{"compound": "LaMnNP", "space_group": "P4/nmm", "system": "Hf_La, 1/8 substitution", "method": "HSE06", "electronic density of states near the Fermi level (within about 0.4 eV) [states/eV per atom]": 0.135, "spin polarisation near the Fermi level [%]": 38.27, "net magnetic moment of the simulation cell (spin only) [μ_B]": 15.59, "maximum spin magnetic moment on a single atom [μ_B]": 2.483}
{"compound": "LuAgSn", "space_group": "P6_3mc", "system": "(10-10) surface plane, 8.0 Å thick", "method": "PBEsol", "E_surf [J m-2]": 1.41}
{"compound": "Ga2B4As3Sb3", "space_group": "P3m1", "system": "Vac_Ga^{0} (next to 4 As), 36 atoms per supercell, pure elements as reference", "method": "PBEsol", "ΔEf [eV]": 1.42}
{"compound": "In8Se", "system": "(100) slab, thickness t ≈ 11 Å", "method": "PBEsol", "a [angstrom]": 3.594, "lattice constant b [angstrom]": 11.28, "mean NN distance [angstrom]": 3.107, "thickness t measured between outermost atomic centres [angstrom]": 9.194}
{"compound": "BaSr4Ca", "space_group": "P4/mmm", "system": "(110) surface plane, 13.3 Å thick", "method": "r2SCAN", "remark": "doubtful: the cells may differ in a second way, such as a distortion that only some of them made, so their differences needn't come from the stated change", "work function Φ [eV]": 2.57}
{"compound": "Y3PtGa3Sn2", "space_group": "P-62m", "method": "r2SCAN+SOC", "average volume per atom [A^3/atom]": 22.1}
{"compound": "Cu2GeS2Se", "space_group": "Imm2", "system": "(010) surface plane, 5.6 Å thick", "method": "r2SCAN+D3(BJ)", "computed band gap [eV]": 0.38}
{"compound": "Ge5Se3S3", "space_group": "Cm", "method": "mBEEF", "remark": "doubtful: it includes the strain energy of another functional's geometry", "E_mix (ref. Ge5Se6 and Ge5S6, both C2/m) [meV atom⁻¹]": 7.348}
{"compound": "Cu2CdGeS2Te2", "space_group": "Fmm2", "system": "As_S, 1/8 substitution", "method": "PBEsol", "substitutional energy [eV]": 1.02}
{"compound": "Zn3Se2Te", "space_group": "P3m1", "system": "Cu_i^{0}, 24-atom supercell", "method": "DD-r2SCANH", "computed electronic gap between occupied and empty levels [eV]": 0.000}
{"compound": "ordered Cd0.5Hg0.5Sn0.5Si0.5P2", "space_group": "Ama2", "method": "r2SCAN", "average volume per atom [A^3/atom]": 23.4}
{"compound": "Sr2SnO4", "space_group": "P42/ncm", "system": "Zn substituting for Sn, 1 in 4", "method": "HSE06", "computed widest gap in the density of states around EF [eV]": 2.461, "computed electronic gap between occupied and empty levels [eV]": 0.883, "net magnetic moment of the simulation cell (spin only) [μ_B]": 2, "maximum spin magnetic moment on a single atom [μ_B]": 0.721, "lab value": "undoped Sr2SnO4 (Cmce): optical gap 4.6 eV (roughly, at an unstated temperature, by optical absorption)"}
{"compound": "BaPd6Si4", "space_group": "P-6m2", "system": "neutral Si-on-Pd antisite (11-fold site), 33-atom cell, from the pure elements", "method": "MS1", "remark": "doubtful: it includes the strain energy of another functional's geometry", "ΔEf [eV]": 2.49}
{"compound": "Co2Sn3", "space_group": "P6_3/mmc", "system": "(0001) surface plane, 6.3 Å thick", "method": "r2SCAN+rVV10", "remark": "doubtful", "electronic density of states near the Fermi level (within about 0.2 eV) [states/eV per atom]": 0.573}
{"compound": "hexagonal GeSb4Te7", "space_group": "P-3m1", "system": "W substituting for Sb (site 2 of 2), 1 in 16", "method": "r2SCAN+rVV10", "net magnetic moment of the simulation cell (spin only) [μ_B]": 3, "maximum spin magnetic moment on a single atom [μ_B]": 1.988}
{"compound": "BaYb2NiO5", "space_group": "Immm", "method": "optPBE-vdW", "remark": "4f moments left out", "total magnetic moment per atom [Bohr magnetons per atom]": 0.16}
{"compound": "Ta3W4", "space_group": "I4/mmm", "method": "HSE06", "electronic density of states near the Fermi level (within about 0.2 eV) [states/eV per atom]": 0.462}
{"compound": "Ta2CrFe", "space_group": "Fm-3m", "method": "r2SCAN", "electronic density of states near the Fermi level (within about 0.4 eV) [states/eV per atom]": 0.535}
{"compound": "ordered Hf0.5Ti0.5N", "space_group": "P-3m1", "method": "PET-MAD-S 1.6 (machine-learned potential)", "average volume per atom [A^3/atom]": 10.6}
{"compound": "Fe3Pt4Ni2", "space_group": "C2/m", "method": "MACE-MPA-0 (machine-learned potential)", "ΔHf [eV/atom]": -0.19}
{"compound": "SrYBS4", "space_group": "P2_1/m", "method": "HSE06", "computed widest gap in the density of states around EF [eV]": 2.625, "computed electronic gap between occupied and empty levels [eV]": 2.625}
{"compound": "SrPd3Si", "space_group": "C2/m", "system": "Pt_Pd (12-fold site), 1/18 substitution", "method": "PBEsol", "electronic density of states near the Fermi level (within about 0.4 eV) [states/eV per atom]": 0.382}
{"compound": "AcScTeO6", "space_group": "P312", "system": "Vac_O^{0}, 27 atoms per supercell, pure elements as reference", "method": "r2SCAN", "ΔEf [eV]": 3.45}
{"compound": "MgRuCoSi", "space_group": "F-43m", "system": "(110) surface, 10.3 Å film", "method": "r2SCAN", "electronic density of states near the Fermi level (within about 0.2 eV) [states/eV per atom]": 0.637}